Computed values

Mg2Zn2SeTe3 [Cm]
functional: vdW-DF3-opt2
calculated bandgap: 1.2 eV

3R graphite (carbon), at a pressure of 1.5 GPa
functional: rev-vdW-DF2
calculated bandgap: 0.0 eV
experiment: C (diamond, Fd-3m) at ambient pressure: band gap 5.5 eV (300 K)

V4NbGe4 [I4/m, tetragonal]
functional: GGA-PBEsol
calculated bandgap: 0.0 eV

Ba4BiAs3O10 [P1, triclinic], using the Ba4BiSb3O10 cell parameters
functional: HISS
calculated bandgap: 3.8 eV

RbYS2 [P-3m1, trigonal]
functional: HSE
calculated bandgap: 3.4 eV
experiment: RbYS2 (R-3m): band gap 4.04 eV (doped, band edge in photoluminescence excitation)

beta-yttrium disilicate, -0.75% (100) biaxial strain
functional: M05-2X
calculated bandgap: 9.5 eV

Ca4YScTe6 [C2/m, monoclinic]
functional: HSE
calculated bandgap: 0.0 eV

Au2AlGaS4 [I-4, tetragonal]
functional: r²SCAN
calculated bandgap: 0.8 eV

CaPdF6 [Fm-3m, cubic], +2% (111) biaxial strain
functional: HSE
calculated bandgap: 4.3 eV

Zn6TiO8 [Fm-3m, cubic]
functional: HSE
calculated bandgap: 3.3 eV

rock-salt HfC [Fm-3m], +3% biaxial strain in the (111) plane, other dimensions held
functional: LDA+SOC
calculated bandgap: 0.0 eV

Ca5MgLa4 [P2/m, monoclinic]
functional: r²SCAN
calculated bandgap: 0.0 eV

gamma-magnesium orthogermanate
functional: sX-LDA
calculated bandgap: 5.0 eV
experiment: Mg2GeO4 (spinel, Fd-3m): optical gap 5.1 eV (film, spectroscopic ellipsometry)

two-layer pseudowollastonite (calcium metasilicate)
functional: vdW-DF3-opt2
calculated bandgap: 4.7 eV

Ag2HgGeSSe3 [Cm, monoclinic], +1% (001) biaxial strain
functional: HLE16
calculated bandgap: 0.7 eV

Fe8Al [I4/mmm, tetragonal]
functional: GGA-PBEsol
calculated bandgap: 0.0 eV

NaIrSe2 [R3m, rhombohedral]
functional: GGA-PBEsol
calculated bandgap: 0.5 eV

SnGe3 [R3m], -0.5% biaxial strain in the (0001) plane
functional: HSE
calculated bandgap: 0.0 eV

In5AlSb6 [P3m1, trigonal]
functional: HSE
calculated bandgap: 0.5 eV

Li5AgCu4 [Cmmm, orthorhombic], -2.25% [100] uniaxial strain
functional: HSE
calculated bandgap: 0.0 eV

SnGe3Si8 [P3m1, trigonal]
functional: LDA
remark: doubtful: the gap is so narrow that the bands may be crossed or inverted
calculated bandgap: 0.0 eV

PbGe2Si7 [R3m, rhombohedral]
functional: HSE
calculated bandgap: 0.0 eV

dicalcium cuprate (Ca2CuO3) [Immm, orthorhombic], ε = +1.5% along [001], all other strain components zero
functional: GGA-PBEsol
calculated bandgap: 0.0 eV
experiment: unstrained Ca2CuO3 (Immm): band gap 1.7 eV (electron spectroscopy)

BaPd2Sb [R-3m]
functional: r²SCAN
calculated bandgap: 0.0 eV

RbSi [P-62m]
functional: evGW0@PBEsol
calculated bandgap: 2.6 eV

indium bismuthide (InBi) [F-43m, cubic]
functional: HSE
calculated bandgap: 0.0 eV

In3BP4 [Pmm2, orthorhombic]
functional: GW (G₀W₀@PBE)
calculated bandgap: 1.0 eV

Ba2RuInO6 [Fm-3m, cubic]
functional: LDA
remark: not the ground state; doubtful: the gap is so narrow that the bands may be crossed or inverted
calculated bandgap: 0.1 eV

NbWSi [Fmmm, orthorhombic], using the HfWSi cell parameters
functional: LDA
calculated bandgap: 0.0 eV

ZrNb2Si2C5 [P3m1, trigonal]
functional: PBEsol+DMFT
calculated bandgap: 0.0 eV

4H-silicon carbide, -3.6% (0001) biaxial strain
functional: HSE
calculated bandgap: 2.9 eV
experiment: unstrained SiC (4H, P63mc): band gap 3.26 eV (300 K)

ordered Ba0.5Sr0.5O [P4/mmm, tetragonal]
functional: r2SCAN+D3(BJ)-ATM
calculated bandgap: 2.6 eV